Simulation summary

We ran r²SCAN+rVV10 on Y3Co7Cu2 (R-3m) (on the lattice of Y3Co7Pt2) and found that its theoretical band gap is 0.00 eV.
We ran r²SCAN+SOC on orthorhombic YTiCu₆ intermetallic (Pmm2, no. 25) and found that its theoretical band gap is 0.00 eV.
We ran hybrid DFT (HSE06) on Cs2InCl5 (P4/mmm) (-1% uniaxial strain along [100]) and found that its theoretical band gap is 4.37 eV.
When monoclinic C₂As₂F₁₂N₂Te₄ (P2₁/c, no. 14) (under 3 GPa pressure) is calculated with DFT-LDA, the theoretical band gap is 1.38 eV.
We ran WC on hexagonal titanium niobium aluminum carbide (TiNbAlC) (P6₃mc, no. 186) and found that its theoretical band gap is 0.00 eV.
We ran rev-vdW-DF2 on monoclinic tin diselenide (P2₁/c, no. 14) and found that its theoretical band gap is 1.02 eV. As measured, SnSe2 (1T layered hexagonal (trigonal), P-3m1) has a band gap of 1.0 eV (optical absorption).
When triclinic Ga₃AlP₂SbAs (P1, no. 1) is calculated with DFT (r2SCAN), the theoretical band gap is 0.63 eV.
When monoclinic Pt₂Nb₂MoWS₁₂ (C2, no. 5) is calculated with hybrid DFT (HSE06), the theoretical band gap is 0.00 eV.
We ran r²SCAN+D3(BJ) on cubic bismuth monotelluride (Fm-3m, no. 225) and found that its theoretical band gap is 0.00 eV.
When orthorhombic KTlCdSiS₄ (I222, no. 23) is calculated with hybrid DFT (HSE06), the theoretical band gap is 3.82 eV.
When monoclinic HfSn₃S₄Se₄ (Pm, no. 6) is calculated with hybrid DFT (HSE06), the theoretical band gap is 0.55 eV.
When monoclinic Bi₂Te₃O₁₀ (C2/c, no. 15) (under biaxial strain of -1.5% in the (001) plane) is calculated with hybrid DFT (HSE06), the theoretical band gap is 3.92 eV.
When Ga7AlTe3Se5 (P3m1) (+1.5% biaxial strain in the (0001) plane) is calculated with TASK, the theoretical band gap is 1.42 eV.
We ran optB88-vdW on hexagonal Hf₃Rh₂PtAl₃ intermetallic (P-62m, no. 189) and found that its theoretical band gap is 0.00 eV.
We ran hybrid DFT (HSE06) on keatite (SiO2) (P43212) (-1.5% uniaxial strain along [110]) and found that its theoretical band gap is 7.50 eV. As measured, unstrained SiO2 (amorphous, fused silica) has a band gap of 8.7 eV.
When Ni7Ge (P-6m2) (+3.6% biaxial strain in the (0001) plane) is calculated with HISS, the theoretical band gap is 0.00 eV.
When Mg2TaO3 (P-3m1) is calculated with DFT-LDA, the theoretical band gap is 0.00 eV.
We ran hybrid DFT (HSE06) on triclinic Mg₂Ge₂SbPAs₂ (P1, no. 1) and found that its theoretical band gap is 1.36 eV.
When triclinic MgGa₂Se₃Te (P1, no. 1) (P1 configuration, 42% heteroatomic pairs) is calculated with SCAN0, the theoretical band gap is 3.14 eV.
When rhombohedral double perovskite Ba₂BiTaO₆ (+1.2% shear, axes [1-100] and [0001]) is calculated with HSE12, the theoretical band gap is 3.89 eV. Measurements on Ba2BiTaO6 (R-3) find a band gap of 3.2 eV (film, 40 nm, optical absorption).
When Rh3ReAs4 (Pm) (+1% biaxial strain in the (001) plane) is calculated with HSEsol, the theoretical band gap is 0.00 eV.
When hexagonal barium tantalum arsenide (BaTaAs₂) (P6₃/mmc, no. 194) is calculated with hybrid DFT (HSE06), the theoretical band gap is 0.00 eV.
We ran hybrid DFT (HSE06) on orthorhombic LaZnGa intermetallic (Imma, no. 74) and found that its theoretical band gap is 0.00 eV.
When C6H10F6N2Si (P2/c) (at 4 GPa) is calculated with DD-r²SCANH, the theoretical band gap is 7.17 eV.
When tetragonal LuCo₂Ga₂ intermetallic (I4/mmm, no. 139) is calculated with HSE12, the theoretical band gap is 0.00 eV.
We ran hybrid DFT (HSE06) on tetragonal titanium orthosilicate (I4₁/a, no. 88) (uniaxial strain ∥ [110]: +3%) and found that its theoretical band gap is 4.01 eV.
We ran hybrid DFT (HSE06) on ScPt2Zn2 (P4/mmm) (on the lattice of LaPt2Zn2) and found that its theoretical band gap is 0.00 eV.
We ran optB88-vdW on monoclinic chromium vanadium phosphide (CrV₃P₄) (Pm, no. 6) and found that its theoretical band gap is 0.00 eV.
We ran r²SCAN+D3(BJ) on C6H4ClNO2 (P1) (at 2 GPa) and found that its theoretical band gap is 3.20 eV.
When cubic thallium cadmium zinc fluoride (Tl₂CdZnF₆) (Fm-3m, no. 225) is calculated with hybrid DFT (HSE06), the theoretical band gap is 5.25 eV.
When tetragonal Cs₂PbF₂Br₄ (I4/mmm, no. 139) (at the lattice parameters of Cs₂PbF₂Cl₄) is calculated with optB86b-vdW, the theoretical band gap is 0.78 eV.
We ran HSE06+D3 on ZrPt2S6 (C2/m) (-0.5% uniaxial strain along [010]) and found that its theoretical band gap is 1.89 eV.